DFT results

Ge$_2$SSe (Pmc2$_1$) / optB88-vdW / computed band gap 1.20 eV [expt.: Ge2SSe (alloy, Pnma): band gap = 1.38 eV (polarised absorption and photoreflectance)]
KAgI$_2$ (potassium diiodoargentate) (P$\bar{3}$m1) / SCAN (remark: without LO-TO splitting) / top optical phonon 134 cm⁻¹
2H-aluminum nitride, uniaxial [0001] strain of +1%, laterally clamped / DFT-PBEsol / lowest optical phonon at the zone centre (negative if imaginary) 233.5 cm⁻¹ / mean electronic relative permittivity 4.586 [expt.: unstrained AlN (P63mc): electronic permittivity = 4.6]
Ru$_2$CoNi intermetallic (Pmmm) / DFT-PBE / density of states within about 0.2 eV of the Fermi level 1.282 states/eV per atom / mean Fermi velocity 3.371 10⁵ m/s / spin polarisation near the Fermi level -6.50 % / largest spin moment on one atom 1.194 μB
Al$_5$P$_2$As$_3$ (R3m) / DFT-PBE / lowest optical phonon at the zone centre (negative if imaginary) 54.98 cm⁻¹
magnesium tin zinc oxide (MgSnZnO$_3$) (P4mm) / rev-vdW-DF2 / lattice constant a 3.923 Å / lattice constant c 12.74 Å / density 4.341 g/cm³ / mean distance to the nearest neighbour 2.047 Å
WReS$_2$Se$_2$ (Pm), +4.5% isotropic strain within the (001) plane / PBE+D3(BJ) / energy relative to the unstrained cell 34.55 meV/atom / mean in-plane stress, positive in tension 6.588 GPa
indium yttrium scandium nitride (In$_4$YSc$_3$N$_8$) (P3m1), -2% isotropic strain within the (11$\bar{2}$0) plane / LAK / computed band gap 1.43 eV